Computed values

| formula | space group | case | experiment | functional | volume [Å³ per atom] |
|---|---|---|---|---|---|
| RaBaPb | Pm | - | - | r2SCAN+rVV10 | 46.2 |
| 2H-cesium nickel fluoride | - | - | volume 17.60 Å³/atom (diffraction) | PBE | 18.7 |
| In8PtZr2 | No. 123 | - | - | r2SCAN | 22.3 |
| LiMn2AlTe4 | I-42m | - | - | r2SCAN+rVV10 | 29.0 |
| UB | No. 166 | - | - | r2SCAN | 14.9 |
| PtCoBa2O6 | No. 38 | - | - | r2SCAN+U | 13.8 |
| CaMgAsH | P4/nmm | - | - | r2SCAN+rVV10 | 18.1 |
| CdAgTlTe2 | No. 62 | spin polarisation off | - | r2SCAN+rVV10 | 31.4 |